DFT results

r²SCAN+D3(BJ)-ATM predicts that monoclinic C₅H₈Cl₈V₂O₅ (space group P2₁/c, no. 14) has a harmonic average of the effective mass of holes over crystal directions of 5.396 m_0.

r2SCAN predicts that orthorhombic Sc₂IrCoGa₄ (space group Amm2, no. 38) ((001) biaxial strain, ε = -1%) has a V/N of 15.9 Å³/atom.

PBEsol predicts that cubic Cs₂LiYI₆ (space group Fm3̄m, no. 225) (under uniaxial strain of +2% in the [110] direction) has a me* of 0.84 m_0.

r2SCAN predicts that orthorhombic ordered InP₀.₄Sb₀.₆ (space group Immm, no. 71) ([100], [001] shear strain component = +1.12%) has an average distance from each atom to its closest neighbor of 2.828 Å, a minimum first-shell distance around P of 2.666 Å and a longest P–X distance (X = first-shell neighbor) of 2.927 Å.

r²SCAN+rVV10 gives Nb2WReTe8 (space group Pmm2) a formation energy of -0.25 eV per atom.

r2SCAN predicts that C3Si2 (space group Imma) has a formation energy of 0.45 eV per atom.

HSE06 gives hexagonal Hf₃Pd₂Al₃ (space group P6̄2m, no. 189) (under uniaxial strain of -1% in the [11̄00] direction) a near-Fermi-level density of states (DOS, window half-width ≈ 0.2 eV) of 0.431 states/eV per atom, a strain energy per atom of 0.645 meV/atom and an axial stress under uniaxial loading (tensile positive) of -1.116 GPa.

HSE06+D3 predicts that orthorhombic C₂N₂Te (space group Cmce, no. 64) has a length of lattice vector a of 9.098 Å, a cell parameter along the b axis of 7.222 Å, a c of 13.89 Å, a mass density of 2.614 g/cm³ and an average distance from each atom to its closest neighbor of 1.342 Å.

rVV10 predicts that WMo2TaSe8 (space group P3m1) has a frequency of the lowest Γ-point optical mode (negative values denote imaginary frequencies) of 14.51 cm^-1.

PBEsol predicts that trigonal Co₅Ag₃ (space group P3m1, no. 156) (NM calculation) has a near-Fermi-level density of states (DOS, window half-width ≈ 0.2 eV) of 2.296 states/eV per atom and an energy relative to the ferromagnetically initialized state of 269.9 meV per Co atom.

PBEsol predicts that TiCo4Cu (space group F-43m) has a formation energy of -0.11 eV per atom.

PET-OMat-S (machine-learned potential) predicts that orthorhombic SrPt₂Zn₃ (space group Cmcm, no. 63) (remark: without LO-TO splitting) has a highest-frequency Γ mode without LO–TO splitting of 247 cm^-1.

PBEsol+D3(BJ) predicts that tetragonal ordered CdSe₀.₅Te₀.₅ (space group P4̄m2, no. 115) (under uniaxial strain of +3% in the [100] direction) has a harmonic average of the effective mass of holes over crystal directions of 0.179 m_0, a strain energy per atom of 3.349 meV/atom and an axial stress under uniaxial loading (tensile positive) of 1.199 GPa.

PBEsol predicts that monoclinic Au₅PS₄Cl₂ (space group Cm, no. 8) (remark: doubtful) has an average distance from each atom to its closest neighbor of 2.214 Å, a length of lattice vector a of 6.463 Å and a cell parameter along the b axis of 11.03 Å.

HSE06 predicts that tetragonal Fr₂AsOF₅ (space group I4mm, no. 107) (under 6 GPa) has a theoretical band gap Eg of 5.19 eV.

MACE-MPA-0 (machine-learned potential) gives α-germanium monotelluride ([11̄00], [112̄0] shear strain component = +4.5%) a strain energy per atom of 4.722 meV/atom and a shear stress σs of 1.174 GPa.

PET-OMAD-S (machine-learned potential) gives monoclinic Ga₂AlP₃ (space group Cm, no. 8) (under biaxial strain of +2% in the (010) plane, other dimensions fixed) a strain energy per atom of 9.403 meV/atom and an average in-plane stress (tensile positive) of 3.576 GPa.

PBEsol gives orthorhombic TaNb₂Si₆ (space group I2₁2₁2₁, no. 24) (I212121 ordered phase, 33% dissimilar pairs) a V/N of 14.4 Å³/atom.

HSE06 predicts that monoclinic TaCo₅ (space group C2/m, no. 12) (remark: doubtful) has a V/N of 12.8 Å³/atom.

PBEsol predicts that orthorhombic HgAlNO (space group Pmma, no. 51) has a harmonic average of the effective mass of holes over crystal directions of 1.202 m_0.

PBEsol gives monoclinic MgBeCd₄S₆ (space group Cm, no. 8) a V/N of 22.2 Å³/atom.

PBEsol predicts that NpH3 (space group P-3m1) (+1.2% biaxial strain in the (0001) plane) has a near-Fermi-level density of states (DOS, window half-width ≈ 0.4 eV) of 1.125 states/eV per atom, a strain energy per atom of 1.853 meV/atom and an average in-plane stress (tensile positive) of 2.345 GPa.

r²SCAN+D3(BJ)-ATM predicts that tetragonal silicon dioxide (space group I4₁/amd, no. 141) (initial symmetry I41/amd) has a theoretical Eg^dir of 6.537 eV. Measurements on SiO2 (P42/mnm) find an optical gap of 8.75 eV (single crystal, 290 K, optical absorption threshold).

PBEsol+SOC predicts that tetragonal UAu₂Si₂ (space group P4/nmm, no. 129) (remark: not the ground state) has a near-Fermi-level density of states (DOS, window half-width ≈ 0.2 eV) of 1.477 states/eV per atom, a highest spin magnetic moment among all atomic sites of 1.974 μB and a largest absolute orbital contribution to an atom's magnetic moment of 3.007 μB. Measurements on UAu2Si2 (tetragonal ThCr2Si2 type, I4/mmm) find an ordered moment of 0.9 μB (single crystal, for U, 2 K, single-crystal neutron diffraction with bulk magnetization).

SOGGA predicts that tetragonal Ta₅AgIn₄ (space group P4/mmm, no. 123) has a formation energy of 0.19 eV per atom.

r2SCAN predicts that monoclinic ordered Cs₀.₇₅Na₀.₂₅O₂ (space group C2/m, no. 12) has a frequency of the lowest Γ-point optical mode (negative values denote imaginary frequencies) of 37.19 cm^-1.

BEEF-vdW predicts that rock-salt zinc(II) sulfide (space group Fm3̄m, no. 225) has a reflectance R at λ = 589 nm of 32.13 %, a refractive index at a wavelength of 589 nm of 3.617, an absorption index k at 589 nm of 0.028, a refractive index at a wavelength of 193 nm of 1.596 and an absorption index k at 193 nm of 2.229. As measured, ZnS (zincblende, F-43m) has a refractive index of 2.3.

r2SCAN gives tetragonal Ca₂Hf₂Ni₁₁Pd (space group I4/mmm, no. 139) a magnetic moment per atom of 0.13 μ_B/atom.

PBEsol predicts that hexagonal LiAlC (space group P6₃/mmc, no. 194) (remark: without LO-TO splitting) has a highest-frequency Γ mode without LO–TO splitting of 747 cm^-1.

vdW-DF predicts that tetragonal TaTiCo₆ (space group I4mm, no. 107) has a theoretical band gap Eg of 0.00 eV.

r2SCAN gives triclinic C₆H₁₂N₂O₈ (space group P1̄, no. 2) (remark: doubtful: it includes the strain energy of another functional's geometry) a formation energy of -0.76 eV per atom.

MACE-MPA-0 (machine-learned potential) gives tetragonal HfTiCoSi₂ (space group I4̄m2, no. 119) a frequency of the lowest Γ-point optical mode (negative values denote imaginary frequencies) of 62.19 cm^-1.